Simulation summary

When trigonal AlInP2 [P3m1] (+1% uniaxial strain along [1-100]) is calculated with GGA-PBEsol, the mean electron mass is 0.38 m_e.
We ran GFN1-xTB (tight binding) on Ge3Si5 [Pmm2] (+3% biaxial strain in the (001) plane, other dimensions held) and found that its computed band gap is 0.37 eV.
We ran GGA-PBEsol on cubic Fe4InLiO8 [F-43m] (remark: not the ground state; doubtful) and found that its largest spin moment on one atom is 3.510 μB.
We ran PET-MAD-S 1.6 (machine-learned potential) on orthorhombic Co2HfMoSi2 [Pmc21] (+0.75% biaxial strain in the (001) plane) and found that its volume is 13.3 Å³/atom.
When monoclinic CGe7Si8 [C2] (-0.75% biaxial strain in the (001) plane) is calculated with HSE06@PBE, the computed smallest direct gap is 0.913 eV.
We ran HSE06@PBE on Zn2SSe [P3m1] (+1% biaxial strain in the (0001) plane) and found that its computed smallest direct gap is 2.541 eV.
As measured, unstrained CdH2O2 (P-3m1) has a highest zone-centre phonon of 3607 cm⁻¹ (powder, infrared absorption). We ran PET-OMAD-S+D3(BJ) (machine-learned potential) on brucite-type CdH2O2 (-2.4% biaxial strain in the (0001) plane, other dimensions held) (remark: without LO-TO splitting) and found that its top optical phonon is 3637 cm-1.
Measurements on NiSb2 (Pnnm) find a volume of 20.95 Å³/atom (diffraction). We ran vdW-DF-C09 on orthorhombic nickel diantimonide [Pnnm] and found that its volume is 21.0 Å³/atom.
We ran GGA-PBE on trigonal Pb9Si6Sn [P3m1] and found that its volume is 33.0 Å³/atom.
We ran r²SCAN on orthorhombic C2GeSi2Sn [Imm2] (-0.75% biaxial strain in the (010) plane) and found that its volume is 14.7 Å³/atom.
We ran PET-OMAD-S (machine-learned potential) on ZrSi2N4 [Pm] (-2% uniaxial strain along [100]) and found that its volume is 12.0 Å³/atom.
When CuPt-ordered InGaAs2 [R3m] (-1.5% biaxial strain in the (0001) plane, other dimensions held) is calculated with GGA-PBEsol (remark: without LO-TO splitting), the top optical phonon is 259 cm-1.
We ran PBE+D3(BJ) on orthorhombic S3TeW2 [Imm2] and found that its hole mass (harmonic mean over directions) is 1.507 m_e.
We ran HSE06@PBE on a sheet of BiNbS2Se2 (remark: doubtful: the step to a band edge, which was taken from another method's bands, may not hold here) and found that its computed band gap is 0.76 eV.
In experiments on unstrained NbSb2 (C2/m), the volume is 22.35 Å³/atom (diffraction). When NbSb2 [C2/m] (+1.6% biaxial strain in the (010) plane) is calculated with MACE-MPA-0 (machine-learned potential), the volume is 23.0 Å³/atom.
We ran GGA-PBEsol on BaSrHf2O6 [P4/mmm] and found that its lowest optical phonon at the zone centre (negative if imaginary) is 37.68 cm⁻¹, its mean electronic relative permittivity is 4.581, its long-wavelength refractive index (mean over directions) is 2.140 and its birefringence (extraordinary less ordinary index) is -0.001.
We ran vdW-DF-C09 on orthorhombic Co2NiRh [Pmm2] and found that its density of states within about 0.2 eV of the Fermi level is 1.065 states/eV per atom, its mean Fermi velocity is 2.617 10⁵ m/s, its spin polarisation near the Fermi level is -31.88 % and its largest spin moment on one atom is 1.762 μB.
We ran GGA-PBEsol on trigonal Al2InP3 [P3m1] and found that its static permittivity is 11.4.
We ran GGA-PBE on orthorhombic Ca6GeO2Si [Imm2] (+0.8% uniaxial strain along [100]) and found that its volume is 21.4 Å³/atom.
When HfZrCN [R3m] (-3.6% biaxial strain in the (10-10) plane, other dimensions held) is calculated with GGA-PBEsol, the density of states within about 0.2 eV of the Fermi level is 0.231 states/eV per atom, the mean Fermi velocity is 8.787 10⁵ m/s, the energy relative to the unstrained cell is 69.21 meV/atom and the mean in-plane stress, positive in tension is -27.66 GPa.
We ran GGA-PBEsol on trigonal AgCoCuPd [P3m1] (+2.4% biaxial strain in the (0001) plane, other dimensions held) and found that its computed band gap is 0.00 eV.
When trigonal MoS3Se5W3 [P3m1] is calculated with GLLB-SC, the computed band gap is 0.67 eV.
When LiAu3 [I4/mmm] (+2.25% biaxial strain in the (001) plane) is calculated with WC, the computed band gap is 0.00 eV.
We ran GGA-PBEsol on orthorhombic Au3Cu4NiSn4 [Amm2] and found that its volume is 16.9 Å³/atom.
When Li2PdP2O7 [Imma] (+0.75% uniaxial strain along [100]) is calculated with PET-OMAD-S (machine-learned potential), the energy relative to the unstrained cell is 0.060 meV/atom and the uniaxial stress, positive in tension is 0.222 GPa.
We ran GGA-PBEsol on In3Ga2Al2As7 [R3m] (+1% biaxial strain in the (0001) plane, other dimensions held) and found that its mean distance to the nearest neighbour is 2.510 Å, its shortest distance from Ga to its first shell of neighbours is 2.457 Å and its longest distance from Ga to its first shell of neighbours is 2.530 Å.
Experimentally, CdSe (P63mc) has a volume of 28.05 Å³/atom (diffraction). We ran PBE+D3(BJ) on rock salt cadmium selenide (started as Pnma) and found that its volume is 22.6 Å³/atom.
We ran WC on rhombohedral AsIZn2 [R3m] (remark: without LO-TO splitting) and found that its top optical phonon is 266 cm-1.
When hexagonal Fe2SbTe [P-6m2] is calculated with GGA-PBEsol, the density of states within about 0.2 eV of the Fermi level is 0.776 states/eV per atom, the mean Fermi velocity is 3.399 10⁵ m/s, the spin polarisation near the Fermi level is -20.31 %, the shear modulus (Hill average) is 70.83 GPa, the Young's modulus (Hill average) is 178.3 GPa and the elastic constant C11 is 192.4 GPa.
We ran HSE06@PBE on Na3BS3 [C2/c] (+3% shear strain between [001] and [010]) and found that its computed smallest direct gap is 3.796 eV.
We ran GGA-PBEsol on SiO2 [P6222] and found that its energy relative to the Ima2 structure is 3.82 meV/atom.
When monoclinic Al6Cu2Mo2Ta [Cm] (+1.6% biaxial strain in the (001) plane, other dimensions held) is calculated with GGA-PBE, the density of states within about 0.4 eV of the Fermi level is 0.471 states/eV per atom, the energy relative to the unstrained cell is 6.918 meV/atom and the mean in-plane stress, positive in tension is 4.526 GPa.